At the rev-vdW-DF2 level, I₂P₂TiW [P6̄m2] shows a volume of 24.3 Å³/atom.
At the LAK level, AsClMg₂ [R3m] (+1.5% (0001) biaxial strain) shows a volume of 27.2 Å³/atom.
At the PET-MAD-S 1.6 (machine-learned potential) level, Hf₃O₈Ti [P2/m] (external pressure of 3 GPa) shows a volume of 11.8 Å³/atom.
At the rev-vdW-DF2 level, InLiO [P4/mmm] shows a volume of 13.8 Å³/atom.
According to PET-OMAD-S (machine-learned potential), AgBiO₂ [P4mm] (external pressure of 3 GPa) has a volume of 14.3 Å³/atom.
As measured, Al (Fm-3m) has a volume of 16.41 Å³/atom (diffraction). According to PBE, aluminium (Al) has a volume of 16.5 Å³/atom.
According to PBE, AgCuIn₂Pt₄ [P4/mmm] has a volume of 16.6 Å³/atom.
At the PBE+U level, FeLaO₆Sr₃ [R3̄c] shows a volume of 15.3 Å³/atom.
At the rev-vdW-DF2 level, MoS₃SeW [P3m1] shows a volume of 18.6 Å³/atom.
According to PBEsol, NiSbSe₄ [P2/m] has a volume of 20.8 Å³/atom.
According to PBEsol+D3, β-tritin tetranitride [P6₃/m] (+3% (0001) biaxial strain) has a volume of 17.6 Å³/atom.
According to PBE, D03 GeMn₃ (remark: doubtful) has a volume of 11.9 Å³/atom.
According to PBE+D3(BJ), AgNa₂Sn [P6₃/mmc] (uniaxial strain ε = +2.25% along [0001]) has a volume of 25.8 Å³/atom.
According to PBEsol, AlGaN₂ [P3m1] (+0.5% (0001) biaxial strain) has a volume of 11.0 Å³/atom.
According to rev-vdW-DF2, MgGeO2 [P4mm] has a volume of 15.5 Å³/atom.
At the PET-OMat-S (machine-learned potential) level, CuO₂Ti [R3̄m] (+4.5% (0001) biaxial strain) shows a volume of 12.2 Å³/atom.
At the PBEsol level, Ba2CuO3 [Immm] shows a volume of 16.7 Å³/atom.
According to r2SCAN, Ga2AlSbAs2 [P3m1] (-3% uniaxial strain along [11-20]) has a volume of 24.6 Å³/atom.
Measurements on unstrained LaAs (Fm-3m) find a volume of 28.72 Å³/atom (diffraction). At the PBE level, rock-salt lanthanum monoarsenide (+4.5% (001) biaxial strain) shows a volume of 32.0 Å³/atom.
At the PET-OMat-S (machine-learned potential) level, Cd2SbCl [R3m] shows a volume of 35.2 Å³/atom.
According to PET-OMat-S (machine-learned potential), MgSi₈Ta₁₁ [P4/m] has a volume of 15.9 Å³/atom.
According to r2SCAN, Co₂Si₂TiV [Pmn2₁] (-1.5% (001) biaxial strain) has a volume of 12.0 Å³/atom.
According to PBEsol, In3GaP4 [R3m] has a volume of 24.1 Å³/atom.
According to r2SCAN+rVV10, 1T-hafnium(IV) selenide has a volume of 25.2 Å³/atom.